Simulation summary

cotunnite-type SrH2 (space group Pnma), -3.6% biaxial strain in the (001) plane, other dimensions held by SevenNet-0 (machine-learned potential) => strain energy 11.14 meV/atom, avg. in-plane stress (+ = tension) -3.581 GPa
Ag6InSn (space group Pmm2), +1.5% (100) biaxial strain, out-of-plane dimension fixed by r2SCAN => D(E) averaged from about 0.2 eV below to about 0.2 eV above EF 0.295 states/eV per atom
Janus SnSSe by GW (G0W0 from PBE) => calculated energy gap 1.4 eV [measured: SnSSe (alloy, P-3m1): band gap 1.59 eV (nanostructure, diffuse reflectance)]
ordered Sc0.25Al0.75N (space group Pm-3m) by PET-MAD-S 1.6 (machine-learned potential) => minimum optical phonon frequency ω_min at the Γ point (imaginary modes negative) 275.5 cm^-1
HfSn3O8 (space group Pmmm), +4.5% biaxial strain in the (010) plane by PBEsol => calculated lowest direct bandgap 0.856 eV
AgAuTe (space group Cmcm), ε_[001] = -4.5%, uniaxial by PBEsol => volume 24 Å^3/atom
MoO2, sheet by HSE06 => electron affinity χ 5.7 eV
Mg2ZrGeO6 (space group R3) by PBE => effective mass of electrons 0.53 m_0